Simulation summary

Calculations on monoclinic MgLaCuAsP [#8] with rev-vdW-DF2 yield a computed energy band gap of 0.49 eV.
Calculations on MnFe2Co4Pt2 [P3m1] (+2% biaxial strain in the (0001) plane, other dimensions held) with HSE06 yield a computed energy band gap of 0.00 eV.
With r²SCAN, we obtain for orthorhombic ScAl2N3 [#38] a computed minimum direct band gap of 2.790 eV.
With SevenNet-l3i5 (machine-learned potential), we obtain for monoclinic LiLa2RuO6 [#12] (-2.4% biaxial strain in the (001) plane) a V/N of 12.2 A^3/atom. Experimentally, unstrained LiLa2RuO6 (P21/c) has a volume of 12.20 Å³/atom (diffraction).
With PBEsol, we obtain for monoclinic Sr2GaTe4 [#11] a V/N of 32.3 A^3/atom.
With HSE06+D3, we obtain for monoclinic benzene (C6H6) (-1.5% biaxial strain in the (001) plane) a computed energy band gap of 5.38 eV.
With PBEsol, we obtain for Cs2HfBr5I [I4mm] (-1% biaxial strain in the (110) plane) (remark: doubtful) an average electron effective mass of 1.28 m_0.
Calculations on rhombohedral W8SiC3 [#166] with r2SCAN+rVV10 yield a V/N of 13.2 A^3/atom.